DFT-PBEsol run on YCoGa5 in P4/mmm, at 6 GPa finished: calculated band gap = 0.00 eV; vs expt.: YCoGa5 (P4/mmm) at ambient pressure: band gap = 0 eV (a metal, no gap)
HSEsol run on CdHgSeTe in P3m1, -1% biaxial strain in the (0001) plane finished: calculated band gap = 0.00 eV
PBE+D3(BJ) run on B1 LaAs, -3.6% biaxial strain in the (001) plane, other dimensions held finished: calculated band gap = 0.00 eV
HSE06@PBE run on In2GaSe3 in C2/m, -1.5% biaxial strain in the (001) plane finished: calculated band gap = 1.54 eV
hybrid DFT (HSE06) run on LiSrTiH6 in F-43m finished: calculated band gap = 0.00 eV
DFT-PBE run on cubic perovskite CaHfO3, at 1.5 GPa finished: calculated band gap = 3.76 eV
DFT-PBE run on LiCo3O6 in C2/m finished: calculated band gap = 0.00 eV
DFT (r2SCAN) run on Ge3ZrSn2O9 in Cmmm finished: calculated band gap = 1.99 eV
HSE06@PBE run on 8H-SiC in P6_3mc finished: calculated band gap = 2.68 eV; vs expt.: band gap = 2.86 eV (8H, indirect, exciton gap)
GFN1-xTB (tight binding) run on W2Mo2S7Se in Pm finished: calculated band gap = 1.29 eV
hybrid DFT (HSE06) run on LaScO3 in R-3c finished: calculated band gap = 5.78 eV; vs expt.: LaScO3 (Pnma): band gap = 6.0 eV (onset of optical conductivity)
B3LYP run on Y2ZrO5 in Cmcm finished: calculated band gap = 6.21 eV
r2SCAN+rVV10 run on MgZn7S6Se2 in P3m1, -1.5% biaxial strain in the (0001) plane finished: calculated band gap = 2.10 eV
PBE0@PBE run on Ga4TeSe2S in P3m1 finished: calculated band gap = 1.70 eV
DFT (LDA) run on PbBi2SnO6 in R3 finished: calculated band gap = 2.04 eV
HSE06@PBE run on BiGaO3 in P6_3/mmc, at 3 GPa finished: calculated band gap = 2.45 eV
PBE0@PBE run on Mg2PI in R3m finished: calculated band gap = 2.58 eV
revPBE run on HfSiN2O in Cc finished: calculated band gap = 4.00 eV
PBEsol0 run on Cd3SeTe2 in Imm2, at 4 GPa finished: calculated band gap = 2.22 eV
DFT-PBEsol run on 3R-CuYO2 finished: calculated band gap = 2.62 eV; vs expt.: CuYO2 (phase not stated): optical gap = 3.5 eV
revPBE run on Ga5AlN6 in Cm finished: calculated band gap = 2.03 eV
DFT (LDA) run on GeSi2 in Imma, at 1.5 GPa finished: calculated band gap = 0.33 eV
DFT (r2SCAN) run on AuPd9In2 in Cmmm, at 6 GPa finished: calculated band gap = 0.00 eV
HSE06@PBE run on Pb2HgI6 in P3m1 finished: calculated band gap = 1.89 eV
HSE06+D3(BJ) run on Al6P2NAs3 in P31m finished: calculated band gap = 1.46 eV
DFT-PBE run on Mg3ZnSe4 in Cmmm finished: calculated band gap = 0.44 eV
hybrid DFT (HSE06) run on SnSe2, sheet finished: calculated band gap = 1.45 eV
PW91 run on KI, two-dimensional crystal finished: calculated band gap = 4.01 eV
r2SCAN+rVV10 run on GaAl2BN4 in Pmm2 finished: calculated band gap = 2.15 eV
revPBE run on TaNbW2O8 in Pm, +1% uniaxial strain along [001] finished: calculated band gap = 0.00 eV
DFT (r2SCAN) run on CuScCl2Br2 in Cm finished: calculated band gap = 0.84 eV
hybrid DFT (HSE06) run on TiO2 in P42/nmc, on the lattice of ZrO2 finished: calculated band gap = 3.06 eV; vs expt.: unstrained TiO2 (anatase, I41/amd): band gap = 3.2 eV